r2SCAN+U run on SrCr₂O₄ (space group P2/c) finished: largest atomic moment = 2.43 μB, magnetisation = 0.00 T, lead of parallel spins over the best other order = -32 meV per magnetic atom
r2SCAN run on Mn₃P₂ (space group P4₂/nmc) finished: density = 4.12 g/cm³, cohesive energy = 3.82 eV/atom; vs lab value: Mn3P2 (phase not stated): density 5.12 g/cm³ (291 K)
PBE run on TbMgAg (space group P-62m) finished: shear modulus = 16 GPa, Young's modulus = 45 GPa
r2SCAN run on NaOsO₃ (space group Pnna) finished: largest atomic moment = 1.00 μB, magnetisation = 0.00 T, lead of parallel spins over the best other order = -192 meV per magnetic atom; vs lab value: NaOsO3 (Pnma): ordered moment 1 μB (for Os, by neutrons and x-rays)
r2SCAN run on HfZrO (space group P3m1) finished: volume = 15.6 Å³/atom
r2SCAN+rVV10 run on ReNF5 (space group P-1) finished: lattice energy = 110.7 kJ/mol
r2SCAN run on Li₂CrN₂ (space group P4₂/nmc) finished: volume = 9.4 Å³/atom
r2SCAN+rVV10 run on RbAgPSe3 (space group C2/m) finished: formation energy = -0.56 eV/atom
r2SCAN run on NaLiMg2N2 (space group P21/m) finished: energy above competing phases = 74 meV/atom
r2SCAN+U run on Rb₂CuMnF₆ (space group I4/mmm) finished: net magnetic moment = 0.60 μB/atom
PBE run on calcite-type GaBO₃ finished: net magnetic moment = 0.00 μB/atom
r2SCAN run on TlFe(CO₃)₂ (space group R-3c) finished: density = 4.89 g/cm³, energy above competing phases = -27 meV/atom, cohesive energy = 5.33 eV/atom